First-principles data

| Crystal | Symmetry | System | Theory | Remark | Volume [Å³ per atom] | experiment |
|---|---|---|---|---|---|---|
| monoclinic ordered ReS0.5Se1.5 | Cm | - | rev-vdW-DF2 | - | 20 | - |
| trigonal ordered W0.5Mo0.5S1.5Se0.5 | P3m1 | - | GFN1-xTB (tight binding) | doubtful: it relaxed to a cell whose proportions differ from the given one's by over 8% | 18 | - |
| orthorhombic Pt2MoSi3 | Pmc21 | +3% strain applied along the [100] axis | PET-OMat-S (machine-learned potential) | - | 15 | unstrained Pt2MoSi3 (Pmc21): volume = 14.57 Å³/atom (293 K, diffraction) |
| moissanite-6H (silicon carbide) | - | - | r²SCAN | - | 10 | volume = 10.36 Å³/atom (6-layer polytype, diffraction) |
| monoclinic ordered Ge0.25Si0.75O2 | C2 | - | GGA-PBEsol | - | 15 | - |
| monoclinic zinc metastannate | C2/m | +1.5% strain applied along the [001] axis | PET-OMat-S (machine-learned potential) | - | 13 | - |
| GaAlBAs3 | Cm | - | DFT-LDA | - | 20 | - |
| A-type praseodymium(III) oxide | - | -3% strain applied along the [1-100] axis | SevenNet-l3i5 (machine-learned potential) | - | 16 | unstrained Pr2O3 (P321): volume = 15.40 Å³/atom (diffraction) |